With HSE06, we obtain for Cr₂HfN₅Ti₂ (space group R3m, #160) (R3m-ordered, unlike-pair fraction 10%) (remark: not the ground state) a largest spin moment on one atom of 2.625 μB.
With PET-OMat-S (machine-learned potential), we obtain for SnV2O6 (space group C2/c) (remark: without LO-TO splitting) a top optical phonon of 829 cm⁻¹.
Calculations on Ba2ZnAsBi (space group P21/m) (-3% biaxial strain in the (010) plane) with HSE06 yield a theoretical smallest direct gap of 0.739 eV, an energy relative to the unstrained cell of 11.52 meV/atom and a mean in-plane stress, positive in tension of -1.710 GPa.
Calculations on Al₃As₄In₃P₂ (space group P3m1, #156) with HSE06 yield a theoretical band gap of 1.35 eV.
Calculations on HfS₄Sn (space group C2/m, #12) (under biaxial strain of +1.5% in the (100) plane) with HSE06+D3 yield a theoretical band gap of 1.00 eV.
With HSE06+D3, we obtain for C4Br2F6Te (space group C2/c) (at 4.5 GPa) a theoretical band gap of 3.29 eV.
Experimentally, C4H10NO5Re (Pca21) at ambient pressure has a volume of 9.40 Å³/atom (100 K, diffraction). Calculations on C4H10NO5Re (space group Pca21) (at 0.5 GPa) with HSE06+D3 yield a volume of 9.2 Å³ per atom.
With r2SCAN, we obtain for NaLaRu2O6 (space group P4/mmm) a volume of 12.0 Å³ per atom.
Calculations on LaNa2BiS4 (space group P-1) (-1% uniaxial strain along [001]) with r2SCAN yield a mean electron mass of 0.93 electron masses.
With GFN1-xTB (tight binding), we obtain for CSi₅Sn₂ (space group P3m1, #156) a volume of 21.2 Å³ per atom.
Calculations on AgAuCs₆O₂ (space group P6̄m2, #187) with TM yield a theoretical smallest direct gap of 1.318 eV.
Calculations on BiCa₂I (space group P4/mmm, #123) with r2SCAN yield a density of states within about 0.2 eV of the Fermi level of 0.044 states/eV per atom, a shear modulus (Hill average) of 20.43 GPa, a Young's modulus (Hill average) of 50.56 GPa, an elastic constant C11 of 52.66 GPa, an elastic constant C12 of 26.05 GPa and an elastic constant C13 of 8.84 GPa.
With r2SCAN, we obtain for In2Ga2GeO8 (space group C2/m) (-1% biaxial strain in the (001) plane) a lattice constant a of 12.82 Å, a lattice constant b of 3.121 Å, a lattice constant c of 9.796 Å, a density of 5.884 g/cm³, a mean distance to the nearest neighbour of 1.877 Å and a shortest distance from Ga to its first shell of neighbours of 1.839 Å.
With PBEsol, we obtain for AgCa₂Ni₄Sb₃ (space group P4̄m2, #115) a density of states within about 0.2 eV of the Fermi level of 0.536 states/eV per atom.
Calculations on MgCoGa (space group P4/nmm) with PBEsol yield a lowest optical phonon at the zone centre (negative if imaginary) of 124.5 cm⁻¹.
With MACE-MPA-0 (machine-learned potential), we obtain for Ba₃O₈Sn₂Sr (space group Amm2, #38) an energy of formation of -2.48 eV per atom.